Simulation summary

Q: What does GW (G0W0@r2SCAN) give for Li3As (space group P63/mmc, No. 194)?
A: The calculated band gap is 1.44 eV.

Q: What does HSE give for the (100) surface of SrIrNiSb2 (space group P4/nmm, No. 129) (9.1 Å film)?
A: The calculated band gap is 0.00 eV.

Q: What does r²SCAN give for ordered ScZr0.5Ti1.5NbC4 (space group C2/m, No. 12)?
A: The calculated band gap is 0.00 eV.

Q: What does vdW-DF3-opt2 give for the (010) surface of AgCdInSe3 (space group Cm, No. 8) (10.7 Å film)?
A: The calculated band gap is 0.84 eV.

Task: estimate the HSE result for BaTiF6 (space group R-3m).
Answer: calculated band gap 6.82 eV

Q: What does HSE give for the (10-10) surface of MgYSc2Zn4 (space group R-3m) (6.8 Å film)?
A: The calculated band gap is 0.00 eV.

Task: estimate the HSE result for the (110) surface of CoCu3Al (space group I4mm, No. 107) (3.8 Å film).
Answer: calculated band gap 0.00 eV

Task: estimate the DFT-LDA result for a film with its surfaces parallel to the (11-20) planes of LaAl2Ge2 (about 8 Å thick).
Answer: calculated band gap 0.00 eV

Task: estimate the GW (G0W0@r2SCAN) result for the (010) surface of HfSiC2 (space group Pmc21, No. 26) (12.4 Å film).
Answer: calculated band gap 1.05 eV

Q: What does HSE give for the (010) surface of BaAu2GeTe4 (space group I222, No. 23) (4.0 Å film)?
A: The calculated band gap is 2.09 eV.

Task: estimate the HISS result for the (001) surface of LuBiO4 (space group P2/c) (5.4 Å film).
Answer: calculated band gap 3.51 eV

Q: What does HSE give for Mg6TeSe5 (space group C2/m)?
A: The calculated band gap is 2.17 eV.

Q: What does HSE12 give for ordered Cd0.25Mg0.25Hg0.25Zn0.25S (space group C2, No. 5)?
A: The calculated band gap is 2.68 eV.

Q: What does r²SCAN give for the (100) surface of YTaN2O (space group Pnma, No. 62) (11.4 Å film)?
A: The calculated band gap is 2.43 eV.
In the lab, bulk YTaN2O (alloy, Pnma) shows a band gap of 2.1 eV (diffuse reflectance).

Q: What does HISS give for a 2D sheet of PdPS (space group Pbcn, No. 60) (1 layer)?
A: The calculated band gap is 2.77 eV.
In experiments on bulk PdPS (Pbcn), the band gap is 1.4 eV (single crystal, 300 to 450 K, thermal gap, twice the activation energy, resistivity vs temperature).

Q: What does SCAN+rVV10 give for the (110) surface of Mn2GaGe (space group I4mm, No. 107) (7.7 Å film)?
A: The calculated band gap is 0.00 eV.